Computed values

| Compound | Symmetry | Theory | Remark | Volume [Å³ per atom] | measured |
|---|---|---|---|---|---|
| trigonal Te | P3121 | rSCAN | doubtful: it relaxed to a cell whose proportions differ from the given one's by over 8% | 36.0 | volume = 33.94 Å³/atom (diffraction) |